First-principles data

optB88-vdW predicts that rhombohedral barium bismuthate has a volume per atom of 17.4 Å^3/atom. When it is measured, the volume is 16.52 Å³/atom (diffraction).

DFT-PBEsol predicts that chalcopyrite silver gallium selenide (at p = 3 GPa) has a volume per atom of 23.2 Å^3/atom. Experimentally, AgGaSe2 (I-42d) at ambient pressure has a volume of 24.42 Å³/atom (diffraction).

PET-MAD-S 1.6 (machine-learned potential) gives trigonal ZnMg2As2 [P3m1, no. 156] ((0001)-plane biaxial strain: -2.25%) a volume per atom of 19.5 Å^3/atom.

DFT-PBEsol predicts that CuAu-I Ga0.5Al0.5As has a volume per atom of 22.8 Å^3/atom.

DFT-r2SCAN gives tetragonal ordered Sc2Hf0.5Ti0.5In3 [I4/mmm, no. 139] a volume per atom of 21.6 Å^3/atom.

DFT-PBEsol gives tetragonal AuNiCo4 [P4/mmm, no. 123] a volume per atom of 11.6 Å^3/atom.

DFT-r2SCAN gives tetragonal Be4CdTe5 [I-4m2, no. 119] a volume per atom of 24.9 Å^3/atom.

DFT-PBEsol predicts that trigonal RhLiNa2H6 [P-3m1, no. 164] ((0001)-plane biaxial strain: -1.6%) has a volume per atom of 11.1 Å^3/atom.

DFT (LDA) gives zincblende magnesium telluride a volume per atom of 32.5 Å^3/atom. Experiment gives MgTe (P63mc) a volume of 33.00 Å³/atom (diffraction).

DFT-r2SCAN predicts that ZrGeO4 [Cmmm] (-1.5% biaxial strain in the (001) plane) has a volume per atom of 10.9 Å^3/atom. Experimentally, unstrained ZrGeO4 (I41/a) has a volume of 10.41 Å³/atom (diffraction).

DFT-r2SCAN gives rhombohedral GaAg2Ca [R-3m, no. 166] a volume per atom of 21.8 Å^3/atom.

PET-OMat-S (machine-learned potential) predicts that MgHgSe2 [R3m] has a volume per atom of 28.8 Å^3/atom.

DFT-PBEsol gives rhombohedral MoTiC2 [R3m, no. 160] a volume per atom of 10.1 Å^3/atom.

PET-OMAD-S (machine-learned potential) predicts that rhombohedral BeLiP [R-3m, no. 166] has a volume per atom of 13.1 Å^3/atom. In experiments on BeLiP (P4/nmm), the volume is 13.15 Å³/atom (diffraction).

DFT-PBEsol predicts that orthorhombic HfCuTlSe3 [Cmcm, no. 63] has a volume per atom of 22.6 Å^3/atom.

DFT-PBEsol gives KLuSe2 [P-3m1] a volume per atom of 27.4 Å^3/atom.

r2SCAN+D3(BJ) gives trigonal AlGaInAs3 [P3m1, no. 156] (-1.5% [0001] uniaxial strain) a volume per atom of 24.1 Å^3/atom.

r2SCAN+rVV10 predicts that rhombohedral TaLaCa2O6 [R-3, no. 148] ((0001)-plane biaxial strain: -1.6%) has a volume per atom of 14.1 Å^3/atom.

DFT (LDA) predicts that orthorhombic ordered Cs0.5Rb0.5K0.75Na0.25S [Fmm2, no. 42] has a volume per atom of 30.6 Å^3/atom.

HISS predicts that monoclinic ordered K1.5Rb0.5CuSb [Pm, no. 6] has a volume per atom of 34.0 Å^3/atom.

DFT-HSE06 gives orthorhombic Al2Ta [Pmmn, no. 59] a volume per atom of 16.9 Å^3/atom.

DFT-r2SCAN predicts that monoclinic CoCuS2 [P2_1/m, no. 11] has a volume per atom of 16.0 Å^3/atom.

PET-MAD-S 1.6 (machine-learned potential) gives tetragonal ordered HgS0.5Se0.5 [P-4m2, no. 115] a volume per atom of 27.9 Å^3/atom.

DFT-r2SCAN gives monoclinic SrBa5Te2Se4 [C2/m, no. 12] a volume per atom of 38.0 Å^3/atom.

PET-MAD-S 1.6 (machine-learned potential) gives rhombohedral ordered Mg0.4Hg0.4Zn0.2S [R3m, no. 160] a volume per atom of 23.4 Å^3/atom.

PET-MAD-S 1.6 (machine-learned potential) gives hexagonal GaPt2Zr [P6_3/mmc, no. 194] a volume per atom of 17.3 Å^3/atom.

PET-OMAD-S+D3(BJ) (machine-learned potential) predicts that monoclinic SnCl3 [C2/m, no. 12] (at p = 2 GPa) (remark: doubtful: the cells may differ in a second way, such as a distortion that only some of them made, so their differences needn't come from the stated change) has a volume per atom of 26.0 Å^3/atom.

DFT-r2SCAN predicts that rhombohedral ZnCd2BeSe4 [R3m, no. 160] has a volume per atom of 24.3 Å^3/atom.

PET-MAD-S 1.6 (machine-learned potential) gives AlB2-type titanium diboride [P6/mmm, no. 191] a volume per atom of 8.5 Å^3/atom. As measured, TiB2 (P6/mmm) has a volume of 8.59 Å³/atom (diffraction).

BEEF-vdW predicts that cubic CuRuHfMg [F-43m, no. 216] has a volume per atom of 16.3 Å^3/atom.

rMS-RPBEl predicts that hexagonal RhCaAs [P-6m2, no. 187] has a volume per atom of 21.5 Å^3/atom.

DFT-PBEsol gives monoclinic ordered CdS0.75Se0.25 [Cm, no. 8] a volume per atom of 25.5 Å^3/atom.